| Compound | Symmetry | Case | Theory | Remark | Calculated energy band gap [eV] | expt. |
|---|---|---|---|---|---|---|
| C6H4F4Br2Bi2 | P-1, triclinic | - | HSE06+D3 | - | 1.4 | - |
| C7H9N | C2/c, monoclinic | at 6 GPa | B1WC | - | 4.2 | - |
| ZrAuCuIn | F-43m | - | HSE06 hybrid DFT | - | 0.0 | - |
| FeMn | Pmma, orthorhombic | - | DFT-LDA | - | 0.0 | - |
| MnLaNP | P4/nmm, tetragonal | spins ferromagnetic | DFT-LDA | - | 0.0 | - |
| PbLu3C | Pm-3m, cubic | on the lattice of Lu3SnC | HSE06 hybrid DFT | - | 0.0 | - |
| BaS | P63/mmc | +2.25% shear strain between [0001] and [11-20] | AM05 | - | 2.0 | unstrained BaS (NaCl type, Fm-3m): band gap = 3.81 eV (single crystal, 2 K, indirect, X conduction band to Γ valence band) |
| C22H12S2 | P21, monoclinic | +4.5% shear strain between [010] and [100] | HSE06+D3(BJ) | doubtful: the cells may differ in a second way, such as a distortion that only some of them made, so their differences needn't come from the stated change | 2.0 | - |
| K3SeO4F | P-43m | - | HSEsol | - | 6.1 | - |
| C4H4N8 | P21/c, monoclinic | at 6 GPa | rVV10 | - | 1.8 | - |
| Ag6LaSi2 | P4/mmm, tetragonal | - | SCAN+rVV10 | - | 0.0 | - |
| AgLiB2S4 | I-4, tetragonal | +3.38% shear strain between [110] and [001] | BLYP | - | 2.2 | - |
| Re2W2S5Te3 | P3m1, trigonal | -2% biaxial strain in the (0001) plane | SCAN+rVV10 | - | 0.0 | - |
| SnCoMn | I4mm, tetragonal | - | HISS | - | 0.0 | - |
| InLaSrO4 | I4mm, tetragonal | - | WC | - | 3.0 | - |
| InPdF6 | P21/c, monoclinic | - | r2SCAN meta-GGA | - | 0.0 | - |
| NiAg8 | I4/mmm | - | PBEsol+SOC | - | 0.0 | - |
| ZnPt3Mg4 | P4/mmm, tetragonal | - | r2SCAN meta-GGA | - | 0.0 | - |
| Mn3As | P6322 | - | PBEsol+DMFT | not the ground state | 0.0 | - |
| arsenopyrite-type rhodium diantimonide | - | +2.4% uniaxial strain along [100] | HSE06 hybrid DFT | - | 0.0 | - |
| TeSeO4 | Ima2, orthorhombic | -4.5% biaxial strain in the (100) plane, other dimensions held | HSE06 hybrid DFT | - | 3.9 | - |
| In2GaAlN4 | Amm2 | -1% uniaxial strain along [100] | revTPSS | - | 0.5 | - |
| W2Mo3HfN6 | P3m1, trigonal | on the lattice of HfMo3Cr2N6 | optB88-vdW | - | 0.0 | - |
| CdSiAs2 (cadmium silicon arsenide) | Pmn21, orthorhombic | - | HSE06 hybrid DFT | - | 0.0 | CdSiAs2 (chalcopyrite, I-42d): band gap = 1.55 eV (298 K, direct) |
| Zn2Au2LaCd | P-3m1, trigonal | - | HISS | - | 0.0 | - |
| HgInAsSe | R3m | - | HSE06 hybrid DFT | - | 0.2 | - |
| bromoform (CHBr3) | P63, hexagonal | at 4.5 GPa | r2SCAN+D3(BJ) | - | 3.6 | - |
| C34H20F4O2 | P-1 | at 6 GPa | HSE06+D3(BJ) | - | 1.5 | - |
| CuLa3O6 | P2/m, monoclinic | - | HSE06 hybrid DFT | - | 2.1 | - |
| Mn3Si (trimanganese silicide) | Pm-3n, cubic | at 6 GPa | OFR2 | - | 0.0 | Mn3Si (Fm-3m) at ambient pressure: band gap = 0 eV (a metal, no gap) |
| Cd3MgTe4 | P-4m2, tetragonal | on the lattice of MgZn3Te4 | TASK | - | 2.9 | - |
| LiTaO3 | Pnma | - | DD-r2SCANH | - | 5.0 | LiTaO3 (R3c): band gap = 4.8 eV (powder, UV-vis diffuse reflectance) |